Calculated properties

Crystal & Space group & Case & Functional & Remark & Average volume per atom [Å^3/atom] & measured \\
\hline
W$_5$Ta & Cmmm & - & r2SCAN meta-GGA & - & 16 & - \\
GaBN$_2$ & P-6m2 & - & rev-vdW-DF2 & - & 12 & - \\
In2NP & P-6m2 & - & rVV10 & - & 22 & - \\
W$_3$MoO$_{12}$ & P4 & -2% biaxial strain in the (001) plane & DFT (PBE) & - & 14 & - \\
4H-Au & P6$_3$/mmc & - & PET-OMat-S (machine-learned potential) & - & 18 & Au (Fm-3m): volume 16.88 Å³/atom (293 K, diffraction) \\
Pb$_3$Cr$_2$Ge$_4$O$_{14}$ & P1 & - & PBE+U & - & 14 & - \\
CoNiSn2 & Pmm2 & -1.2% uniaxial strain along [100] & MACE-MPA-0 (machine-learned potential) & doubtful: it relaxed to a cell whose proportions differ from the given one's by over 8% & 17 & - \\
rhombohedral BiAlO$_3$ & R3c & - & DFT-LDA & - & 11 & - \\
PbSnS2 & Pmm2 & - & CHGNet 0.3.0 (machine-learned potential) & doubtful & 26 & - \\
CdZn3O4 & R3m & +0.75% biaxial strain in the (0001) plane & DFT (PBEsol) & - & 13 & - \\
Al$_3$P$_2$As & Imm2 & - & AM05 & - & 21 & - \\
Cs2CuInCl6 & Fm-3m & - & DFT (PBE) & - & 28 & - \\
Ga$_2$NP & P-3m1 & - & r2SCAN meta-GGA & - & 13 & - \\
PdNiCo$_2$Sn$_4$ & P-3m1 & - & DFT (PBEsol) & - & 17 & - \\
AlSb & F-43m & +3% biaxial strain in the (110) plane & PET-MAD-S 1.6 (machine-learned potential) & - & 31 & unstrained AlSb (F-43m): volume 28.86 Å³/atom (diffraction) \\
rock-salt YbO & - & - & r2SCAN meta-GGA & - & 14 & volume 14.35 Å³/atom (diffraction) \\
Sr$_2$ZrGeO$_6$ & Fm-3m & - & r2SCAN meta-GGA & - & 12 & - \\
GaAl$_2$N$_2$As & Imm2 & - & r2SCAN meta-GGA & - & 14 & - \\
Sr$_2$HfTaO$_6$ & I4/m & - & MACE-MPA-0 (machine-learned potential) & - & 14 & - \\
Ni$_3$Fe & R-3m & +2% biaxial strain in the (0001) plane & SevenNet-0 (machine-learned potential) & - & 11 & unstrained Ni3Fe (Pm-3m): volume 11.14 Å³/atom (diffraction) \\
AgTlTe & Pnma & - & DFT (PBEsol) & - & 27 & volume 27.44 Å³/atom (diffraction) \\
TiNbN2 & C2/m & -1.6% uniaxial strain along [100] & PET-OMAD-S (machine-learned potential) & - & 10 & - \\
Zn3S2Se & P3m1 & - & DFT (PBEsol) & - & 20 & - \\
K$_3$Na$_2$Cl$_5$ & Immm & +0.5% uniaxial strain along [010] & DFT (PBEsol) & - & 27 & - \\
TaWMo2S8 & Pmm2 & - & GFN1-xTB (tight binding) & - & 17 & - \\
Pb$_2$GeSi$_5$ & Cm & -3% uniaxial strain along [010] & DFT (PBEsol) & - & 24 & - \\
Mn4HgPb & P-6m2 & +1.2% biaxial strain in the (10-10) plane & SevenNet-0 (machine-learned potential) & - & 18 & - \\
In$_2$GaAlP$_4$ & R3m & - & PET-MAD-S 1.6+D3(BJ) (machine-learned potential) & - & 23 & - \\
Zr$_4$WC$_5$ & R-3m & - & MACE-MPA-0 (machine-learned potential) & - & 13 & - \\
In$_2$AlAs$_3$ & P3m1 & - & MACE-MPA-0 (machine-learned potential) & - & 27 & - \\
Mg$_3$HgF$_8$ & Pmmm & - & DFT (PBEsol) & - & 13 & - \\
kappa-Al$_2$O$_3$ & - & - & PET-OMat-S (machine-learned potential) & - & 9 & volume 8.97 Å³/atom (diffraction) \\